Simulation summary

[r2SCAN+rVV10] tetragonal Cs2HgI2F2 (#139): volume = 31.5 Å³/atom
[r2SCAN+rVV10] Sr2Pt2I (P63/mmc): density = 7.63 g/cm³, energy above competing phases = -1 meV/atom, cohesive energy = 4.72 eV/atom, states at Fermi level = 0.46 per eV per atom
[Boltzmann equation in PBEsol] ullmannite-type IrSbSe (#198), temperature: 300: mean lattice thermal conductivity in PBEsol at 300 K = 19.2 W/(m K)
[DFT-HSE06] orthorhombic TaIBr3 (#71): calculated band gap = 1.89 eV
[DFT-r2SCAN] LiTlCdO3 (C2/m): density = 8.29 g/cm³, energy above competing phases = 30 meV/atom, cohesive energy = 3.44 eV/atom
[DFT-HSE06] tetragonal Ac2ZnO4 (#139): formation energy = -2.83 eV/atom
[r2SCAN+U] cubic Ac2CoGaO6 (#225): bulk modulus = 199 GPa
[DFT-r2SCAN] NbVO5 (Pna21) (remark: without LO-TO splitting): highest zone-center phonon frequency = 1044 cm-1
[DFT-r2SCAN] tetragonal Ba2CaPbF8 (#139) (remark: without LO-TO splitting): highest zone-center phonon frequency = 345 cm-1
[r2SCAN+rVV10] cubic PbBr2 (#225): volume = 32.6 Å³/atom; vs experiment: PbBr2 (Pnma): volume 30.34 Å³/atom (diffraction)
[DFT-r2SCAN] Ba2AlTaO6 (Fm-3m), temperature: 300: lattice thermal conductivity along c at 300 K by the Boltzmann equation in r2SCAN = 8.90 W/(m K)
[rev-vdW-DF2] ThRh2Si2 (I4/mmm): density = 9.62 g/cm³, energy above competing phases = -57 meV/atom, states at Fermi level = 0.57 per eV per atom
[anisotropic Eliashberg theory in PBEsol] anti-NiAs-type MoH: superconducting temperature by anisotropic Eliashberg theory = 1.9 K
[r2SCAN+rVV10] monoclinic HgTe2O5 (#14): net magnetic moment = 0.00 μB/atom
[r2SCAN+rVV10] tetragonal Pt2OCl2 (#141): formation energy = -0.45 eV/atom
[DFT-HSE06] orthorhombic K2BeF4 (#62): calculated least direct gap = 9.63 eV
[r2SCAN+rVV10] tetragonal HgPtS2 (#88): net magnetic moment = 0.00 μB/atom
[DFT-r2SCAN] Ca3Zn2Ga2 (Immm): density = 3.88 g/cm³, energy above competing phases = 17 meV/atom, cohesive energy = 2.55 eV/atom, states at Fermi level = 0.51 per eV per atom
[DD-RSH-CAM with spin-orbit coupling] orthorhombic ScOI (#59): calculated band gap = 4.31 eV
[DFT-PBEsol] monoclinic NaAlF4 (#5): calculated band gap = 6.55 eV
[r2SCAN+rVV10] NaNbN2 (Pnma): net magnetic moment = 0.00 μB/atom
[r2SCAN+D4] IrPtB (P-3m1): formation energy = -0.18 eV/atom
[BSE on r2SCAN] cubic LiOH (#198): linear dichroism of the O K edge = 0.000 Mb, depth of the O K edge's first peak under the conduction band by the Bethe-Salpeter equation = 2.5 eV
[DFT-r2SCAN] hexagonal LaCd2 (#191): volume = 26.8 Å³/atom